compound & symmetry & lab value & method & result \\
\hline
CaEu3N2H2 & No. 8 & - & r2SCAN & density 6.43 g/cm³; energy above competing phases 11 meV/atom; cohesive energy 3.79 eV/atom; states at Fermi level 0.50 per eV per atom \\
cubic perovskite AgNbO3 & - & AgNbO3 (phase not stated): band gap = 2.86 eV & HSE06 & calculated band gap 2.7 eV \\
Ag2TeS3 & Cc & - & r²SCAN+rVV10 & formation energy -0.1 eV per atom \\
NaLuO2 & No. 227 & - & G₀W₀@r²SCAN (with r²SCAN's spin-orbit coupling added) & calculated least direct gap by G0W0 with spin-orbit coupling 6.23 eV; calculated excess of the least direct gap over the band gap by G0W0 with spin-orbit coupling 0.00 eV \\
MgRh6As4 & No. 187 & - & PBE & bulk modulus 175 GPa \\
La2TaSbO8 & P2 & - & DD-RSH-CAM with spin-orbit coupling & calculated excess of the least direct gap over the band gap by DD-RSH-CAM 0.00 eV \\
Mg2NiH4 & No. 121 & Mg2NiH4 (low-temperature monoclinic, C2/c): band gap = 1.68 eV (powder, resistivity and reflection) & HSE06 & calculated least direct gap 2.79 eV \\
NdBi2O4I & P4/mmm & - & PBE & density 7.91 g/cm³; energy above competing phases -66 meV/atom \\
Li2NdTl & Fm-3m & - & r2SCAN & formation energy -0.3 eV per atom \\
YBr3 & No. 70 & YBr3 (R-3): formation enthalpy = -845.6 kJ/mol, or -2.191 eV/atom (298 K, solution calorimetry in 4 N HX) & r²SCAN+D4 & formation energy -2.1 eV per atom \\
Cu3UO6 & No. 148 & - & r²SCAN+U & density 7.26 g/cm³; energy above competing phases 208 meV/atom \\
MgRuSi & No. 62 & - & r2SCAN & shear modulus 64 GPa; Young's modulus 167 GPa \\